Calculated properties

r²SCAN gives Ca<sub>4</sub>P<sub>2</sub>Se in Cc, #9 a calculated electronic band gap of 2.10 eV. As measured, S (Fddd) has a band gap of 2.5 eV. rev-vdW-DF2 predicts that S in C2 has a calculated electronic band gap of 2.25 eV. HSE06 predicts that K3MnGa2O6(OH)4 in P1 has a calculated electronic band gap of 1.97 eV. r²SCAN+rVV10 gives F<sub>8</sub>RuZr in C2/c, #15 a calculated electronic band gap of 1.36 eV. revTPSS predicts that B<sub>4</sub>Mn<sub>2</sub>Mo in Immm, #71 has a calculated electronic band gap of 0.00 eV. Experimentally, F6K2Si (Fm-3m) has an optical gap of 9.6 eV (powder, 7.3 K, exciton peak in synchrotron VUV luminescence excitation spectrum). GW (G₀W₀@r²SCAN) gives cubic F<sub>6</sub>K<sub>2</sub>Si in Fm-3m, #225 a calculated electronic band gap of 12.97 eV. r²SCAN gives Ge<sub>2</sub>MoO<sub>6</sub> in Pbcn, #60 a calculated electronic band gap of 0.42 eV. HSE06 gives Cd<sub>2</sub>GeP<sub>4</sub>Sn in I-4, #82 a calculated electronic band gap of 1.40 eV. Measurements on SrCuO2 (phase not stated) find an optical gap of 1.8 eV. HSE06 predicts that SrCuO2 in P42/mmc has a calculated electronic band gap of 2.39 eV. DD-r²SCANH with spin-orbit coupling predicts that BaBiFS<sub>2</sub> in Aem2, #39 has a calculated electronic band gap of 1.57 eV. HSE06 gives Ba2Sn in Fm-3m a calculated electronic band gap of 0.53 eV. Measurements on BiMnO3 (C2/c) find a band gap of 0.9 eV (monoclinic distorted perovskite, powder, soft X-ray emission and absorption). HSE06 predicts that monoclinic perovskite BiMnO<sub>3</sub> in C2/c, #15 has a calculated electronic band gap of 1.41 eV. r²SCAN+rVV10 gives Sb<sub>4</sub>Si in P-3m1, #164 a calculated electronic band gap of 0.00 eV. B3LYP predicts that MgN<sub>4</sub>Ta<sub>2</sub> in I-42d, #122 has a calculated electronic band gap of 2.19 eV. r²SCAN+U+rVV10 predicts that H<sub>2</sub>Ni<sub>18</sub>O<sub>19</sub> in R-3m, #166 has a calculated electronic band gap of 3.48 eV. HSE06 gives Ga<sub>2</sub>GeSi<sub>2</sub>Te<sub>3</sub> in R3m, #160 a calculated electronic band gap of 0.61 eV. r²SCANh gives CaMgBe4P4 in P-3m1 a calculated electronic band gap of 1.40 eV. r²SCAN predicts that FeKO<sub>2</sub> in R3, #146 has a calculated electronic band gap of 2.22 eV. r²SCAN gives Al3RhO6 in R3 a calculated electronic band gap of 2.79 eV. HSE06 gives cryolite-type CuF<sub>6</sub>Na<sub>3</sub> in P2<sub>1</sub>/c, #14 a calculated electronic band gap of 4.26 eV. When Ca2O7Sb2 (Imma) is measured, the band gap is 4.5 eV (orthorhombic, powder, UV-vis diffuse reflectance). HSE06 predicts that weberite Ca<sub>2</sub>O<sub>7</sub>Sb<sub>2</sub> has a calculated electronic band gap of 3.78 eV. As measured, OSr (Fm-3m) has a band gap of 5.8 eV. DD-r²SCANH with spin-orbit coupling gives OSr in Pa-3, #205 a calculated electronic band gap of 5.60 eV. PBEsol predicts that As<sub>3</sub>FePdSe in P2<sub>1</sub>, #4 has a calculated electronic band gap of 0.00 eV. r²SCAN gives ZrTa2Zn in P4/nmm (no spin) a calculated electronic band gap of 0.00 eV.